compound & space group & system & functional & remark & result & measured \\
\hline
TiTaSi$_4$ & P2/c, no. 13 & (001) facet, 8.3 Å film & DFT (PBE) & - & work function 4.27 eV & - \\
TiSi (titanium monosilicide) & Cmmm, no. 65 & - & PBE+rVV10L & - & average DOS within approximately ±0.2 eV of the Fermi level 0.567 states/eV per atom & - \\
Sr4Bi3 & I-43d & neutral Sr vacancy, 28-atom cell, Sr-rich & PET-OMat-S (machine-learned potential) & - & energy of formation 2.92 eV & - \\
ordered SnS$_{1.5}$Se$_{0.5}$ & Pm, no. 6 & 2D sheet, 1 layer & PBE+D3(BJ) & - & energy of cleavage 0.32 J/m^2 & - \\
LiCrRu$_2$ & Fm-3m, no. 225 & (110) facet, 4.1 Å film & DFT (PBE) & doubtful & average DOS within approximately ±0.2 eV of the Fermi level 1.196 states/eV per atom & - \\
ZrFe$_6$SiGe$_5$ & P-6m2, no. 187 & - & MACE-MPA-0 (machine-learned potential) & - & bulk modulus B$_0$ 149 GPa & - \\
SrB$_6$ (strontium boride) & Pm-3m, no. 221 & - & PBE0 & - & computed largest energy gap near the Fermi level 1.088 eV; computed electronic gap between occupied and empty levels 1.088 eV & band gap 1.0 eV (cubic hexaboride (CaB6 type), 20 K, ARPES) \\
face-centered cubic cobalt metal & - & - & SevenNet-l3i5 (machine-learned potential) & - & average volume per atom 10.9 Å3/atom & volume 11.13 Å³/atom (diffraction) \\